Crystal; Symmetry; System; Theory; Result; experiment
trigonal Si2CGe; No. 156; Vac_Ge× (site 2 of 3), supercell of 36 atoms; DFT-PBE; "mean outward shift of the defect site's first shell of neighbours -0.464 Å; largest shift of a host atom 0.528 Å"; -
orthorhombic Ag2Ta2S3Te3; No. 38; Zn_Ag, 1 of 6 replaced; DFT-PBE; "lattice constant a 8.418 Å; lattice constant b 3.589 Å; lattice constant c 14.84 Å; mean distance from the doped site to its 2 nearest neighbours 2.467 Å; change in volume per atom -0.530 %"; -
trigonal gallium aluminum arsenide (GaAl2As3); No. 156; (11-20) face, film 6.0 angstroms in thickness; DFT (LDA); electron affinity 5.1 eV; -
monoclinic CuAl3 intermetallic; No. 12; -; EAM (force field); volume 16 Å³ per atom; -
hexagonal tungsten sulfide (WS2); No. 194; atomically thin sheet, 2-layer stack; DFT (LDA); calculated band gap 1.3 eV; WS2 (P63/mmc): optical gap 2.1 eV (monolayer)
B1 CaTe(110) surface; -; film 4.5 angstroms in thickness; DFT-HSE06; calculated band gap 3.0 eV; bulk CaTe (Fm-3m): optical gap 4.1 eV
tetragonal SnSi2Ge3(100) surface; No. 119; H-terminated 8.2 Å slab; DFT-PBE; ionization potential 4.4 eV; -
In3Ga5Al2Sb10; Pm; -; PET-OMAD-S (machine-learned potential); formation energy -0.1 eV per atom; -
tetragonal Ti2FeCo intermetallic; No. 123; Mn_Co, doped with 25% manganese; AM05; "density of states within about 0.4 eV of the Fermi level 0.674 states/eV per atom; spin polarisation near the Fermi level 12.71 %; net spin moment of the cell 1.103 μB; largest spin moment on one atom 0.387 μB"; -
monoclinic hafnium zirconium selenide (HfZr2Se6); No. 12; atomically thin sheet, 1 layer thick; HSE06@PBE; calculated smallest direct gap 1.426 eV; -
fcc Cu; -; Au_Cu, 1 of 27 replaced; DFT-PBEsol; density of states within about 0.4 eV of the Fermi level 0.283 states/eV per atom; -
tetragonal ordered Mo0.5W0.5O3; No. 99; -; r2SCANh; "calculated widest gap near the Fermi level 1.103 eV; calculated gap between filled and empty levels 1.103 eV"; -
rock-salt CaSe; Fm-3m; (001) surface, 8.8 Å film; DFT (LDA); ionization potential 5.1 eV; -
cubic cesium potassium selenide (CsKSe); No. 216; (110) face, film 8.5 angstroms in thickness; WC; calculated smallest direct gap 1.653 eV; -
monoclinic indium thallium gallium selenide (InTl2GaSe4); No. 10; -; DFT-PBEsol; shortest distance between two atoms 2.642 Å; -
tetragonal Li2Pd7Pt5Cd2 intermetallic; No. 121; -; DFT-r2SCAN; "density of states within about 0.4 eV of the Fermi level 0.749 states/eV per atom; energy of mixing from LiPt6Cd and LiPd6Cd in the P4/mmm structure -12.64 meV/atom"; -